crystal & symmetry & system & method & remark & result & measured \\
\hline
Sc2Pt3Si2 & Pbam & axes c < a < b & DFT (r2SCAN) & - & unit-cell parameter a 6.381 Å; lattice constant b 8.683 Å; length of lattice vector c 4.051 Å & a = 6.349, b = 8.68, c = 4.032 Å (298 K, diffraction, on the paper's own axes) \\
Mo$_3$Si (trimolybdenum silicide) & Pm$\bar{3}$n, no. 223 & (2 1 1) surface, outer planes as cut: Mo2/Mo2Si2/Mo2/Mo2 at depths of 0.0/0.5/1.0/2.0 Å & rev-vdW-DF2 & not checked against measurements & surface formation energy 2.93 J/m^2 & - \\
SiC & P63mc & Ti on Si's site at the Si core of the Frank partial of vacancy type, 4H polytype, Burgers vector 1/4[0001], line along ⟨11-20⟩, fault plane (0001), lowest core structure found, one defect per 12.3 Å of line & DFT (r2SCAN) & not checked against measurements & core-site defect level (+1/0) above bulk E$_v$ 0.66 eV & - \\
amorphous phase of In-Ga-Zn-O with 3:1:1 cation stoichiometry & - & metal with a share of the trapped electrons at interstitial H (charge -1; with two electrons trapped on metals) & DFT (r2SCAN) & such values missed their lab check; a learned potential made the glass; most sites may ionize in a larger cell; some sites include a lasting rearrangement of the glass; most sites are probably less stable than at charge +1 & gallium-71 quadrupolar coupling magnitude C_Q averaged across 5 sites where the atom is gallium 22.7 MHz; absolute ⁷¹Ga C_Q (lowest of 5 sites where that metal is Ga) 11.9 MHz; magnitude of the strongest ⁷¹Ga NMR quadrupolar coupling C_Q among 5 such Ga sites 38.4 MHz; 1σ variability of the ⁷¹Ga QCC magnitude (C_Q) among 5 Ga sites 11.0 MHz & - \\